Simulation summary

Formula, Space group, System, Method, Remark, Result, experiment
B2 CoAl, -, +1% isotropic strain within the (110) plane, AM05, -, DOS within ~0.2 eV of E_F 0.439 states/eV per atom; Fermi velocity averaged over the Fermi surface 3.177 10⁵ m/s; total energy per atom referenced to zero strain 2.869 meV per atom; mean in-plane stress σ_∥ (positive = tensile) 4.028 GPa, -
BaBiO2Br, "I4mm, No. 107", -, PBE+D3(BJ), -, formation energy per atom -2.0 eV per atom, -
rhombohedral Sb, "R-3m, No. 166", -, PBE+D3(BJ), -, volume 30 A^3/atom, volume = 30.20 Å³/atom (diffraction)
In2GaAl4P7, "Imm2, No. 44", -, GFN1-xTB (tight binding), -, volume 23 A^3/atom, -
La2ScAlO6, "P4/mmm, No. 123", -, HSE, -, computed direct band gap 4.363 eV, -
Zn2SiGeN4, "Pc, No. 7", +2% isotropic strain within the (001) plane, GGA-PBEsol, -, computed band gap 2.4 eV, -
ZrS2, -, "2D sheet, uniaxial strain ε_xx = +0.75%, x ∥ shortest lattice vector", DFT-LDA, -, VBM depth below vacuum 6.5 eV, -
oP10-FeB4, -, -, SCAN, -, DOS within ~0.2 eV of E_F 0.292 states/eV per atom, -
Pb3Zn3S2Se4, P4mm, -, WC, -, computed band gap 0.0 eV, -
MgCdZn3Se5, "R3m, No. 160", -, PET-OMat-S (machine-learned potential), -, K_0 50 GPa, -
tetragonal PbTiO3, -, external pressure of 5 GPa, GGA-PBEsol, -, lowest optical phonon frequency at Γ (imaginary shown as negative) 61.07 cm⁻¹; average high-frequency dielectric constant 7.822; zero-frequency electronic refractive index (directional average) 2.797, "PbTiO3 (P4mm) at ambient pressure: electronic permittivity = 6.25, refractive index = 2.668 (ceramic, at 633 nm, 300 K, ellipsometry)"
Cs4GaVAs4, "I222, No. 23", -, GGA-PBEsol, -, distance from As to its farthest first-shell neighbor 2.497 Å, -
Fe7Ni, "P-6m2, No. 187", -, MACE-MPA-0 (machine-learned potential), -, lowest optical phonon frequency at Γ (imaginary shown as negative) 34.71 cm⁻¹, -
ScPtSb, "F-43m, No. 216", lattice fixed to that of ScNiSb, GW (G0W0@PBEsol), -, computed direct band gap 2.118 eV, -
spinel MnRh2O4, -, "(001)-plane biaxial strain: +2.4%, cell clamped out of plane", GGA-PBEsol, -, net magnetization 0.0 μB/atom, -
Zr4CdAlC2, "P-6m2, No. 187", -1.5% isotropic strain within the (0001) plane, GGA-PBE, -, out-of-plane strain normal to (0001) 0.826 %, -
monoclinic Cr3Se4, C2/m, -, LAK, -, DOS within ~0.2 eV of E_F 0.244 states/eV per atom; spin polarisation near the Fermi level 100 %; highest spin magnetic moment among all atomic sites 3.565 μB, "ordered moment = 4 μB (for Cr, 4.2 K, Cr I site)"
SiO2, "Pccn, No. 56", +2% isotropic strain within the (100) plane, GGA-PBEsol, -, volume 14 A^3/atom, unstrained SiO2 (P3121): volume = 12.62 Å³/atom (diffraction)
Al2O3, "R3m, No. 160", +2.4% strain applied along the [0001] axis, GGA-PBEsol, -, lowest optical phonon frequency at Γ (imaginary shown as negative) 220.2 cm⁻¹, -
NiCoSi2, "P4/mmm, No. 123", lattice fixed to that of RuCoSi2, r²SCAN, -, DOS within ~0.2 eV of E_F 0.596 states/eV per atom; Fermi velocity averaged over the Fermi surface 4.042 10⁵ m/s, -
Nb, Im-3m, -, GGA-PBE, -, K_0 171 GPa, bulk modulus = 163.78 GPa (298 K)
SnGeSi2O8, "Imm2, No. 44", +1% isotropic strain within the (001) plane, SevenNet-l3i5 (machine-learned potential), -, total energy per atom referenced to zero strain 1.787 meV per atom; mean in-plane stress σ_∥ (positive = tensile) 2.950 GPa, -
NiCu, "P-6m2, No. 187", -, WC, doubtful: it includes the strain energy of another functional's geometry, structural energy difference relative to the P4/mmm form -21.53 meV per atom, -
CdSrCuO3, "Imm2, No. 44", -, DFT-LDA, -, formation energy per atom -1.7 eV per atom, -
Ti, "Fm-3m, No. 225", -, GGA-PBEsol, -, DOS within ~0.2 eV of E_F 1.644 states/eV per atom; Fermi velocity averaged over the Fermi surface 3.561 10⁵ m/s; energy relative to bcc -46.94 meV per atom, -
Ti3Fe5, "Im-3m, No. 229", -1% isotropic strain within the (001) plane, EAM (force field), -, total energy per atom referenced to zero strain 1.321 meV per atom; mean in-plane stress σ_∥ (positive = tensile) -1.569 GPa, -
HfTiW2Mo2, "Imm2, No. 44", -, AM05, -, computed band gap 0.0 eV, -
monoclinic CoGe, -, shear strain of +1.5% between the [010] and [100] directions, GGA-PBE, -, DOS within ~0.2 eV of E_F 0.576 states/eV per atom; total energy per atom referenced to zero strain 0.919 meV per atom; shear stress component 1.464 GPa, -
W4S7Se, P3m1, +0.5% biaxial strain in the (0001) plane, PET-MAD-S 1.6+D3(BJ) (machine-learned potential), -, volume 18 A^3/atom, -
19H-SiC, -, -, PET-MAD-S 1.6 (machine-learned potential), -, formation energy per atom -0.3 eV per atom, SiC (phase not stated): formation enthalpy = -15 kcal/mol (298 K)
TaNb2WRu2, "P4mm, No. 99", +0.75% isotropic strain within the (110) plane, r²SCAN, -, volume 16 A^3/atom, -
2H-WS2, P63/mmc, +3% biaxial strain in the (0001) plane, r2SCAN+rVV10, -, computed band gap 0.6 eV, "unstrained WS2 (2H, P63/mmc): band gap = 1.4 eV (bulk, indirect)"